Computed values

Ba2Co4Cu2As5 in I4/mmm was studied in PBE, where its volume equals 19 Å³ per atom. Hg3Zn5S6Se2 in P3m1 (+0.8% biaxial strain in the (0001) plane) was studied in r2SCAN, where its volume equals 23 Å³ per atom. Within r²SCAN+D3(BJ), Sb4Se3Te3 in R-3m is found to have a lattice constant a of 4.155 Å, a lattice constant c of 59.65 Å, a density of 6.183 g/cm³ and a mean distance to the nearest neighbour of 2.929 Å. Within HSE06, LiReO4 in I41cd is found to have a theoretical smallest direct gap of 6.008 eV, a shear modulus (Hill average) of 12.13 GPa, a Young's modulus (Hill average) of 31.51 GPa, an elastic constant C11 of 40.07 GPa, an elastic constant C12 of 12.94 GPa and an elastic constant C13 of 22.70 GPa. Y2CoPt3Si4 in P-4m2 was studied in PBEsol, where its density of states within about 0.2 eV of the Fermi level equals 0.485 states/eV per atom, its spin polarisation near the Fermi level equals 11.90 %, its shear modulus (Hill average) equals 59.54 GPa, its Young's modulus (Hill average) equals 159.5 GPa, its elastic constant C11 equals 236.6 GPa and its elastic constant C12 equals 98.87 GPa. Within GFN1-xTB (tight binding), Ti4O5 in I4/m (+2% uniaxial strain along [001]) is found to have a theoretical band gap of 0.0 eV. Within PBEsol, RhAu4 in Immm is found to have a density of states within about 0.2 eV of the Fermi level of 0.803 states/eV per atom, a shear modulus (Hill average) of 40.60 GPa, a Young's modulus (Hill average) of 113.8 GPa, a Poisson's ratio (Hill average) of 0.402, a longitudinal speed of sound in a polycrystal of 3.688 km/s and a transverse speed of sound in a polycrystal of 1.494 km/s. MoSnS2Te2 in P-3m1 (on the lattice of ZrSnS2Te2) was studied in PBEsol, where its theoretical band gap equals 0.0 eV. HfCuSi2 in P4/nmm was studied in PBEsol, where its bulk modulus equals 147 GPa. Within r2SCAN, RbOsF6 in R-3m (remark: doubtful) is found to have a hole mass (harmonic mean over directions) of 6.358 m_e. Ta6ON5 in I4/mmm was studied in rMS-RPBEl, where its density of states within about 0.4 eV of the Fermi level equals 0.543 states/eV per atom. Within PET-OMat-S (machine-learned potential), Cu3AuSn6 in R-3m is found to have a lowest optical phonon at the zone centre (negative if imaginary) of 36.10 cm⁻¹. Within r2SCAN, Cs2CoH4 in I4/mmm is found to have a theoretical band gap of 1.2 eV. La5As3 in P63/mcm was studied in SCAN, where its density of states within about 0.4 eV of the Fermi level equals 0.905 states/eV per atom. Within SevenNet-l3i5 (machine-learned potential), double perovskite Sr2AlTaO6 in Fm-3m (-2% uniaxial strain along [110]) is found to have a volume of 12 Å³ per atom. Within r2SCAN, SnGeSi4N8 in Pm (+0.5% uniaxial strain along [100]) is found to have a mean electron mass of 0.44 electron masses. Within MACE-MPA-0 (machine-learned potential), HfNb5AlN7 in I4mm (remark: without LO-TO splitting) is found to have a top optical phonon of 575 cm⁻¹. Within TPSS, TiMo2TaS8 in P-6m2 (remark: doubtful: it includes the strain energy of another functional's geometry) is found to have an energy of formation of -1.0 eV per atom. In4GaAs5 in I-4 was studied in PET-OMat-S (machine-learned potential), where its bulk modulus equals 50 GPa. Cd5Hg2Te7 in R3m was studied in PBEsol, where its volume equals 34 Å³ per atom. Within PBEsol+DMFT, ZnMn2CrO6 in R3 (+0.75% biaxial strain in the (0001) plane) is found to have a largest lasting moment of a d shell in the paramagnet of 3.760 μB and a largest instantaneous moment of a d shell of 3.866 μB. Zr6CrAs2 in P-62m (at 10 GPa) was studied in PBEsol, where its volume equals 18 Å³ per atom. Sc4AsTe3 in Cmmm was studied in HSE06, where its theoretical band gap equals 0.0 eV. Within r²SCAN+D3(BJ)-ATM, vacancy-ordered double perovskite Rb2PtCl6 (+1% biaxial strain in the (001) plane) is found to have a volume of 27 Å³ per atom. As measured, unstrained Rb2PtCl6 (Fm-3m) has a volume of 26.81 Å³/atom (diffraction). Ba4AgAuO6 in Cmcm (at 10 GPa) was studied in PBEsol, where its theoretical band gap equals 1.7 eV. Within HSE06, zincblende TiN is found to have a theoretical band gap of 0.0 eV. Experiment gives TiN (rock-salt (B1), Fm-3m) a band gap of 0 eV (a metal, no gap). Within rev-vdW-DF2, Sn2Zn2SeTe3 in P3m1 is found to have a mean electron mass of 0.46 electron masses. Sn5S2SeTe2 in I4mm (at 2 GPa) was studied in PET-OMat-S (machine-learned potential), where its volume equals 28 Å³ per atom. alpha-quartz GeO2 in P3121 (-1% uniaxial strain along [0001]) was studied in r2SCAN, where its volume equals 14 Å³ per atom. In experiments on unstrained GeO2 (P3221), the volume is 13.53 Å³/atom (diffraction). Within WC, Sr2SH2 in P-3m1 (+2.25% shear strain between [1-100] and [0001]) is found to have a theoretical band gap of 1.7 eV. Within rev-vdW-DF2, P2Te2S in R-3m is found to have a theoretical smallest direct gap of 0.571 eV. Within PET-OMAD-S (machine-learned potential), Ba2Ag4InGe3 in P-4m2 is found to have a bulk modulus of 60 GPa.